Calculated properties

[DFT-LDA] Zr₂CS MAX phase, substitutional chlorine impurity at the sulfur site (Cl_S), on 1 of 8 sublattice sites: average DOS within approximately ±0.4 eV of the Fermi level = 0.274 states/eV per atom
[WC] Pd2Ni3, (100) film, about 7 Å thick ({211} on the underlying cubic axes), with Au for the outermost Pd: total magnetic moment per atom = 0.5 μ_B/atom
[DFT (PBEsol)] Cu (Fm-3m), (110) surface, 8.8 Å film: mean nearest-neighbor separation = 2.462 Å, film thickness measured between the outermost atomic centers = 7.388 Å, minimum atomic pair distance r_min = 2.447 Å
[DFT (PBE)] Mo₂Se₃S, nanosheet: theoretical bandgap energy = 1.7 eV
[DFT (PBE)] ScInN₂ (No. 65): average volume per atom = 12 Å^3/atom
[PBE+D4] Al₅InSb₆(10-10) surface (No. 157), 19.6 Å thick film: electron affinity (EA) = 3.9 eV
[DFT (PBEsol)] TaNbAs₂SbP (No. 8): crystallographic density Dx = 8.676 g/cm³, mean nearest-neighbor separation = 2.620 Å, lattice parameter a = 9.454 Å, lattice constant b = 3.387 Å, lattice parameter c = 13.91 Å, lattice angle β of the conventional cell = 97.84 degrees
[SevenNet-l3i5 (machine-learned potential)] Al₄P₃As (No. 38), neutral phosphorus vacancy (V_P) (site 2 of 2), 32-atom supercell, referenced to the pure elements: formation enthalpy = 4.1 eV
[revPBE] Nb₃W₂C₂N₃ (No. 156): average DOS within approximately ±0.4 eV of the Fermi level = 0.166 states/eV per atom
[PBE+D3(BJ)] BiSbSe₂Te (No. 166), nanosheet, 3L: VBM depth below vacuum = 5.2 eV
[rVV10] WMoSe₂Te₂ (No. 156), substitutional sulfur impurity at the selenium site (S_Se) (next to 3 Mo), on 1 of 8 sublattice sites (remark: doubtful: it includes the strain energy of another functional's geometry): substitution energy E_sub = -0.5 eV
[DFT (PBE)] TiWRh₂(110) surface (No. 123), 7.9 Å thick film: γ_surf = 2.5 J/m^2
[DFT (PBEsol)] ZnAl₂O₄ (No. 141), substitutional gallium impurity at the zinc site (Ga_Zn), on 1 of 4 sublattice sites (remark: doubtful): total magnetic moment per cell = 0.208 Bohr magnetons, maximum spin magnetic moment on a single atom = 0.062 Bohr magnetons
[PET-MAD-S 1.6 (machine-learned potential)] HfTa2C3 (P-3m1): bulk modulus = 246 GPa
[r2SCAN meta-GGA] AlGa3N4 (P-43m): arithmetic mean of the Voigt and Reuss shear moduli = 115.5 GPa, Hill-averaged Young's modulus = 290.6 GPa, ΔH_mix relative to GaN (F-43m) and AlN (F-43m) = 1.075 meV atom⁻¹, ν (Hill average) = 0.259, empirically predicted hardness HV = 17.43 GPa, longitudinal wave speed cL in a polycrystal = 8.083 km/s
[r2SCAN meta-GGA] SrCu₂O₃(100) surface (No. 65), 5.9 Å thick film: mean nearest-neighbor separation = 2.003 Å, film thickness measured between the outermost atomic centers = 4.012 Å, minimum atomic pair distance r_min = 1.859 Å
[DFT-LDA] Al5InN6 (C2/m), (010) surface, 13.3 Å film: VBM depth below vacuum = 4.7 eV
[MACE-MPA-0 (machine-learned potential)] CsRbTl₂Bi₄O₈ (No. 5): arithmetic mean of the Voigt and Reuss shear moduli = 5.75 GPa, Hill-averaged Young's modulus = 15.19 GPa, highest Γ-point phonon frequency of the simulation cell = 505.5 1/cm, ΔH_mix relative to RbTlBi₂O₄ (C2) and CsTlBi₂O₄ (C2) = -0.184 meV atom⁻¹, ν (Hill average) = 0.321, longitudinal wave speed cL in a polycrystal = 1.850 km/s
[DFT (PBE)] orthorhombic NaTaO3 (Pnma): E_form = -2.7 eV/atom [measured: formation enthalpy = -1378 kJ/mol (orthorhombic perovskite, powder, 298 K, oxide melt solution calorimetry with thermochemical cycle)]
[HSE06@PBE] WMoSe₄ (No. 12), nanosheet, layer count 1: electron affinity (EA) = 3.3 eV
[PET-MAD-S 1.6 (machine-learned potential)] cubic SrF₂: average volume per atom = 16 Å^3/atom [measured: volume = 16.26 Å³/atom (diffraction)]
[HSE03] SnSb₂Te₄ (No. 166): theoretical direct band gap = 0.308 eV
[r2SCAN meta-GGA] Ag3Cd (P63/mmc) (remark: doubtful): average DOS within approximately ±0.2 eV of the Fermi level = 0.233 states/eV per atom
[DFT (PBEsol)] Zr3W2Si3 (P63/mcm), neutral Si vacancy, 32-atom cell, from the pure elements: formation enthalpy = 3.2 eV
[DFT (PBE)] HfTiO₄ (No. 113), neutral antisite hafnium on the titanium sublattice (Hf_Ti), calculated in a cell of 24 atoms: average displacement of first-nearest-neighbor atoms away from the defect site = 0.082 Å, greatest distance moved by any host atom = 0.120 Å
[DFT (PBE)] LaSO(110) surface (No. 64), 5.4 Å thick film: mean nearest-neighbor separation = 2.166 Å, film thickness measured between the outermost atomic centers = 4.538 Å, minimum atomic pair distance r_min = 2.124 Å
[LDA (VWN)] ThAl2 (P6/mmm), (11-20) surface, 11.0 Å film (remark: doubtful: it includes the strain energy of another functional's geometry): γ_surf = 1.7 J/m^2
[DFT (PBEsol)] HfZr₂N₃(110) surface (No. 139), 9.1 Å thick film: mean nearest-neighbor separation = 2.193 Å, film thickness measured between the outermost atomic centers = 6.948 Å, minimum atomic pair distance r_min = 2.102 Å
[r2SCAN meta-GGA] CsCl-type SiCo (remark: doubtful): average DOS within approximately ±0.4 eV of the Fermi level = 0.289 states/eV per atom, spin polarisation of the electronic states near the Fermi level = -33.52 %
[DFT (PBEsol)] In3AlP4 (P-42m), Pb substituting for Al, under -2.4% of biaxial strain in the (001) plane, 1 in 4: lattice parameter a = 5.655 Å, lattice parameter c = 6.012 Å, ⟨dNN⟩ (dopant site, 4-fold coordination) = 2.674 Å, change in cell volume per atom = 1.979 %
[PBE+D3(BJ)] Sn14GeC (F-43m): average volume per atom = 32 Å^3/atom
[MACE-MPA-0 (machine-learned potential)] KH₂OCl₃ (No. 7): E_form = -1.2 eV/atom